monoclinic ordered CdSiP₀.₅Sb₀.₅As (#5) (+1% [010] uniaxial strain) was studied in PET-MAD-S 1.6 (machine-learned potential) (remark: without LO-TO splitting), where its ω_max(Γ) equals 440 cm^-1.
Within PBEsol, monoclinic Sc₃Se₂O₂ (#12) is found to have a density of states within about 0.2 eV of the Fermi energy of 0.285 states/eV per atom, a G_VRH of 34.26 GPa, a VRH-averaged elastic modulus E of 91.79 GPa, a Poisson's ratio (Voigt–Reuss–Hill average) of 0.340, a polycrystalline longitudinal sound velocity of 5.429 km s⁻¹ and a transverse sound velocity v_t of the polycrystalline aggregate of 2.676 km s⁻¹.
cubic vanadium tungsten silicide V₆WSi (#200) was studied in PBEsol, where its formation energy from the elements equals -0.2 eV per atom.
rhombohedral SrNiAuGa intermetallic (#160) was studied in PBEsol, where its elastic constant C13 equals 30.03 GPa, its elastic constant C33 equals 94.94 GPa, its elastic constant C44 equals 16.79 GPa, its Poisson's ratio (Voigt–Reuss–Hill average) equals 0.312, its polycrystalline longitudinal sound velocity equals 3.539 km s⁻¹ and its transverse sound velocity v_t of the polycrystalline aggregate equals 1.851 km s⁻¹.
Na8SeO3 (Pm-3m) was studied in PBEsol, where its mean electronic dielectric constant ε_∞ equals 3.678, its mean long-wavelength refractive index equals 1.918 and its optical anisotropy Δn (n_e − n_o) equals 0.000.
rhombohedral SrAu₂Ga intermetallic (#166) was studied in r2SCAN, where its room-temperature resistivity equals 18 μΩ cm.
Within LAK, Zr2N (P42/mnm) is found to have a calculated energy band gap of 0.0 eV.
When Cs2NaFeCl6 (Fm-3m) is measured, the ordered moment is 3.4 μB (for Fe, 1.5 K, neutron powder diffraction). elpasolite cesium sodium iron chloride was studied in LDA, where its largest atomic spin magnetic moment equals 3.881 μ_B.